Calculated properties

[DFT-r2SCAN] TiGa2(001) surface (I41/amd, #141), film 18.1 angstroms in thickness: surface formation energy = 1.36 J/m²
[DFT-HSE06] Sc2Bi2Sb2Te9, neutral Sb-on-Sc antisite (site 1 of 2) in a sheet, 30-atom cell: computed widest DOS gap near the Fermi level E_F = 1.432 eV, computed occupied-unoccupied gap = 1.432 eV
[DFT-r2SCAN] Hf6NO (R-3, #148): heat of formation = -1.25 eV per atom
[DFT-r2SCAN] CrCo2Ga (P4/mmm, #123), neutral H at an interstitial site, 32-atom cell, μ_i = μ_i(pure element): energy of formation = 0.00 eV
[DFT-PBEsol] Co8Pt (I4/mmm, #139), neutral Co vacancy (next to 10 Co and 2 Pt), Co-rich case, periodic cell with 27 atoms: energy of formation = 1.81 eV
[DFT-r2SCAN] Ta3VW4 (P4/mmm): computed E_g = 0.00 eV
[DFT-PBEsol] scheelite-type BaMoO4 (I41/a), Er substituting for Mo, 1 in 4: c lattice constant = 12.41 angstrom, mean dopant-site bond length (CN = 4) = 2.032 angstrom, change in average atomic volume = 0.968 %
[DFT-r2SCAN] CsRbInBr5 (Pmmm) (remark: doubtful): directionally averaged hole effective mass (harmonic mean) = 1.211 m0
[DFT-PBEsol] La6Sb2AsTe3 (P-1), neutral Te-on-Sb antisite, 36-atom cell, from the pure elements: energy of formation = -0.63 eV
[DFT-r2SCAN] Ru2ZnO6 (P42/mnm), (101) surface, 8.1 Å film: surface formation energy = 1.27 J/m²
[DFT-HSE06] MgZnO2 (Pmma): computed direct gap E_g,dir = 4.583 eV; vs expt.: MgZnO2 (alloy, P63mc): band gap 4.5 eV (film)
[DFT-r2SCAN] YCrPt6 (P4/mmm, #123): lattice parameter a = 3.998 angstrom, c lattice constant = 8.033 angstrom